HSEsol run on Na2UI6 (sodium uranium iodide) in No. 148, 2D sheet, 1-layer-thick film finished: electron affinity = 4.67 eV
MACE-MPA-0 (machine-learned potential) run on Sc4PS4(110) slab in No. 87, film 5.8 angstroms in thickness finished: surface energy = 0.93 J/m2
DFT (PBEsol) run on ordered Ga0.6Al0.4As0.4Sb0.6(100) slab in No. 119, film 8.4 angstroms in thickness (remark: doubtful: the cells may differ in a second way, such as a distortion that only some of them made, so their differences needn't come from the stated change) finished: calculated band gap = 0.57 eV
HSE06 hybrid DFT run on RbSnCl3 (rubidium tin chloride) in No. 11, (100) face, film 11.0 angstroms in thickness finished: calculated smallest direct gap = 4.332 eV
r2SCAN meta-GGA run on PdNiIn2 intermetallic in No. 225, (110) face, film 6.8 angstroms in thickness finished: work function = 4.50 eV
r2SCAN meta-GGA run on Mg2HgTe3 in Cc finished: energy of formation = -0.76 eV/atom
MACE-MPA-0 (machine-learned potential) run on ordered Ge0.8Si0.2(101) slab in No. 141, H-passivated thin film, t = 11.8 Å finished: surface energy relative to the bulk and H2 molecules = 0.269 J/m²
r2SCAN meta-GGA run on TiCrCo2 intermetallic in No. 123, neutral Va_Co center, relative to the pure elements, supercell of 32 atoms (remark: doubtful) finished: defect formation energy = 2.21 eV
HSE06 hybrid DFT run on TiSiC2 in No. 186 finished: calculated widest gap near the Fermi level = 1.999 eV, calculated gap between filled and empty levels = 1.999 eV
DD-r2SCANH run on rhombohedral BiFeO3 in R3c, K substituting for Bi, 1 in 8 finished: calculated widest gap near the Fermi level = 1.296 eV, calculated gap between filled and empty levels = 1.296 eV, net spin moment of the cell = 2 μB, largest spin moment on one atom = 4.051 μB
HSE06 hybrid DFT run on La3Ba3AsP2Se3 in No. 8 finished: energy of formation = -1.96 eV/atom
HSE03 run on Al2Ga3N2As3 in No. 160 finished: density of states within about 0.2 eV of the Fermi level = 0.066 states/eV per atom
HISS run on LaBiO4 (lanthanum bismuth oxide), (001) surface slab, slab thickness of about 10 Å, indexed in the ordered cell, O atoms nearest the surface replaced with S finished: ionization energy = 7.03 eV
EAM (force field) run on Zr2TiAu intermetallic in No. 123 (remark: without LO-TO splitting) finished: top optical phonon = 231 cm-1
TM run on NbSi2C3 in Cm, B substituting for C (next to 2 Nb and 2 Si), 1 in 15 finished: substitution energy = 0.61 eV
DFT (PBEsol) run on Eu in P63/mmc, (10-10) surface, 9.9 Å film finished: surface energy = 0.64 J/m2
GW (G₀W₀@HSE06) run on rhombohedral GaLaO3 in No. 167, Be_Ga center, substituted fraction x = 1/6 finished: calculated widest gap near the Fermi level = 3.441 eV, calculated gap between filled and empty levels = 2.389 eV; vs experimental value: undoped GaLaO3 (Pnma): band gap = 4.4 eV
DFT (PBEsol) run on Ca2Ru3O8 (calcium ruthenium oxide) in No. 12 finished: net moment = 0.11 μB/atom
BEEF-vdW run on ordered HgS0.5Se0.25Te0.25 in No. 121, I_Te center, substituted fraction x = 1/4 finished: substitution energy = -0.39 eV
DFT (PBEsol) run on Ta2RuCo3 intermetallic in No. 194, neutral Va_Co center, 36-atom simulation cell finished: density of states within about 0.4 eV of the Fermi level = 1.213 states/eV per atom, spin polarisation near the Fermi level = -3.18 %, net spin moment of the cell = 4.101 μB, largest spin moment on one atom = 0.521 μB
DFT-LDA run on MnFe4Co2 intermetallic in No. 42, Ga_Co center (site 2 of 2), 25% Ga doping finished: density of states within about 0.4 eV of the Fermi level = 1.143 states/eV per atom, spin polarisation near the Fermi level = -1.46 %, net spin moment of the cell = 24.52 μB, largest spin moment on one atom = 2.596 μB
DFT (PBEsol) run on Zr2NiSi2 (zirconium nickel silicide) in No. 12, Ge_Si center (4-fold site), substituted fraction x = 1/12 finished: density of states within about 0.4 eV of the Fermi level = 0.545 states/eV per atom
r2SCAN+D3(BJ)-ATM run on Cs4AuBr3 (cesium gold bromide) in No. 65, neutral Va_Au center, 32-atom simulation cell finished: net spin moment of the cell = 1 μB, largest spin moment on one atom = 0.023 μB
HSE06 hybrid DFT run on Li2BaAs2 (lithium barium arsenide) in No. 139, (100) face, film 13.5 angstroms in thickness finished: calculated band gap = 0.88 eV